Computed values

- tetragonal Sr$_{6}$N$_{2}$PSb (No. 123): PBE+D3(BJ) hole mass (harmonic mean over directions) 0.246 m_e
- hexagonal MoZrN$_{2}$ (No. 187), same cell size and shape as HfZrN$_{2}$: PBE density of states within about 0.2 eV of the Fermi level 0.726 states/eV per atom, mean Fermi velocity 3.048 10⁵ m/s
- monoclinic In$_{5}$N$_{2}$P$_{3}$ (No. 8), -2% biaxial strain parallel to (11-20): r²SCAN density of states within about 0.2 eV of the Fermi level 0.060 states/eV per atom, energy relative to the unstrained cell 8.257 meV/atom, mean in-plane stress, positive in tension -3.189 GPa
- hcp palladium: EAM (force field) volume 14.8 Å³/atom; vs observed: Pd (Fm-3m): volume 14.71 Å³/atom (diffraction)
- hexagonal WSTe (No. 187), +2.4% biaxial strain parallel to (0001): PET-MAD-S 1.6+D3(BJ) (machine-learned potential) (remark: without LO-TO splitting) top optical phonon 400 cm-1
- orthorhombic EuPtAlGe$_{2}$ (No. 44): PBEsol calculated band gap 0.00 eV
- AlSb (aluminum antimonide), -1.5% biaxial strain parallel to (001): PBE0@PBE calculated band gap 2.25 eV; vs observed: unstrained AlSb (F-43m): band gap 1.6 eV
- orthorhombic TiGe$_{2}$ (titanium digermanide) (No. 63): PET-OMat-S (machine-learned potential) energy of formation -0.41 eV/atom
- tetragonal CoNiAl$_{2}$ (No. 123): LDA density 6.363 g/cm³, mean distance to the nearest neighbour 2.436 Å, lattice constant a 2.802 Å, lattice constant c 5.703 Å, mean distance from the Al site to its 14 nearest neighbours 2.603 Å
- AuAsF4 (Cmmm), at 8 GPa: PBEsol volume 13.9 Å³/atom
- tetragonal Cd$_{3}$Hg$_{2}$Se$_{5}$ (No. 119), -2.4% biaxial strain parallel to (110): vdW-DF-C09 calculated band gap 0.00 eV
- hexagonal WMoS$_{2}$Te$_{2}$ (No. 187), +0.75% shear deformation between [11-20] and [0001]: MACE-MPA-0+D3(BJ) (machine-learned potential) (remark: without LO-TO splitting) top optical phonon 404 cm-1
- orthorhombic TiMo$_{3}$N$_{2}$ (No. 44): PBEsol longest distance from Mo to its first shell of neighbours 2.116 Å
- cubic Li$_{5}$Nb$_{4}$O$_{8}$ (No. 216), same cell size and shape as Li$_{5}$V$_{4}$O$_{8}$: PBE (remark: doubtful: a control may not isolate what it is meant to, or may not be quite as described) mean distance to the nearest neighbour 1.916 Å, mean distance from the Nb site to its 6 nearest neighbours 2.159 Å
- C40 vanadium disilicide, ε_[11-20] = -2.4%, uniaxial: PBE volume 12.6 Å³/atom; vs observed: unstrained VSi2 (P6422): volume 12.82 Å³/atom (diffraction)
- tetragonal Zn$_{4}$GeSiO$_{8}$ (No. 82), ε_[110] = +2%, uniaxial: HSE03 calculated band gap 3.76 eV
- rhombohedral Li$_{2}$PBiO$_{6}$ (No. 146): PBEsol mean electron mass 0.54 m_e
- 1T-hafnium disulfide (No. 164), under biaxial strain of -1.5% in the (0001) plane, other dimensions fixed: PBE+D3(BJ) static permittivity 31.1; vs observed: unstrained HfS2 (P-3m1): static permittivity 23.1 (in the basal plane, infrared reflectivity)
- HfZrSe4 (P21/m): r²SCAN lattice constant a 7.347 Å, lattice constant b 3.951 Å, lattice constant c 9.984 Å, density 6.940 g/cm³, mean distance to the nearest neighbour 2.696 Å, β of the conventional cell 104.7 °
- La2ScAlO6 (C2/m), on the lattice of La2LuAlO6: LDA mean electron mass 1.01 m_e
- tetragonal Hf$_{2}$Si$_{2}$PI (No. 99): PBE elastic constant C44 33.90 GPa
- trigonal InAl$_{2}$P$_{3}$ (No. 156): r²SCAN elastic Debye temperature 437.7 K
- trigonal CO$_{2}$ (carbon dioxide) (No. 154), under 9 GPa: HSE06@PBE calculated band gap 8.68 eV
- monoclinic Pb$_{5}$ZnS$_{5}$Se (No. 3): LDA (remark: doubtful) hole mass (harmonic mean over directions) 0.360 m_e
- orthorhombic Pb$_{2}$BiNbO$_{6}$ (No. 25): rev-vdW-DF2 calculated band gap 1.37 eV
- monoclinic ZrNbRu$_{2}$Si$_{2}$ (No. 6), under 2 GPa: vdW-DF-C09 density of states within about 0.4 eV of the Fermi level 0.620 states/eV per atom
- monoclinic NaCrNbO$_{5}$ (No. 15): PBE+U energy of formation -2.46 eV/atom
- rhombohedral HfGeSi$_{4}$N$_{8}$ (No. 160), under biaxial strain of -3% in the (10-10) plane, other dimensions fixed: GFN1-xTB (tight binding) (remark: doubtful) mean electron mass 3.03 m_e
- monoclinic Al$_{5}$PAs$_{2}$Sb$_{2}$ (No. 8), ε_[001] = -1.2%, uniaxial: PBE+D3(BJ) mean electron mass 0.37 m_e
- cobalt ruthenium platinum silicide Co2RuPtSi8 (Pmm2, No. 25): PBEsol (remark: doubtful: it includes the strain energy of another functional's geometry) energy of formation -0.47 eV/atom
- orthorhombic silicon diselenide (No. 72): GLLB-SC hole mass (harmonic mean over directions) 1.392 m_e
- AlNbO4 (P-4m2): r²SCAN energy of formation -2.88 eV/atom